high quartz (silicon dioxide), biaxially strained by -1% in the (10$\bar{1}$0) plane | non-SCC DFTB (tight binding) | volume 12.9 Å³/atom; vs experiment: unstrained SiO2 (P6222): volume 13.23 Å³/atom (diffraction)
cubic perovskite caesium cadmium fluoride [Pm$\bar{3}$m, No. 221] | LDA | calculated band gap 3.26 eV
WMoS3Te [P3m1], -3% biaxial strain in the (0001) plane | LDA | hole mass (harmonic mean over directions) 1.068 m_e
Li$_5$ScN$_2$Te [P4/mmm, No. 123] | PET-OMat-S (machine-learned potential) | formation energy -0.74 eV/atom
AlVO2Se2 [Cmmm], on the lattice of AlTaO2Se2 | TPSS | density of states within about 0.2 eV of the Fermi level 0.551 states/eV per atom | spin polarisation near the Fermi level 50.97 % | largest spin moment on one atom 1.245 μB
ordered Sn$_{0.4}$Si$_{0.6}$C [Cm, No. 8], -1.2% strain applied along the [010] axis | PBE | calculated band gap 0.96 eV
B2 TiRu, (110)-plane biaxial strain: +1.6%, cell clamped out of plane | r2SCAN | density of states within about 0.2 eV of the Fermi level 0.240 states/eV per atom | mean Fermi velocity 6.422 10⁵ m/s | energy relative to the unstrained cell 11.62 meV/atom | mean in-plane stress, positive in tension 7.777 GPa
tetragonal perovskite lead titanium oxide, -1.6% strain applied along the [001] axis | PBE | mean transverse strain 0.304 %
ordered Si$_{0.5}$Ge$_{0.5}$ [P6$_3$/mmc, No. 194] | PBE | density of states within about 0.2 eV of the Fermi level 0.371 states/eV per atom | energy relative to the Pmma structure 326.9 meV/atom
AgLiSe [P4/mmm, No. 123] | PET-OMAD-S (machine-learned potential) | volume 23.0 Å³/atom
Co$_4$InGe$_3$ [R3, No. 146] | MACE-MPA-0 (machine-learned potential) | elastic constant C44 57.05 GPa | Poisson's ratio (Hill average) 0.309 | longitudinal speed of sound in a polycrystal 4.985 km/s | transverse speed of sound in a polycrystal 2.618 km/s | elastic Debye temperature 367.7 K
Pb$_2$SnSe$_3$ [Pmmm, No. 47], at 3 gigapascals | PBEsol | calculated band gap 0.00 eV; vs experiment: Pb2SnSe3 (alloy, Fm-3m): band gap 0.1 eV (film, doped, 2 K, infrared Landau-level magneto-spectroscopy)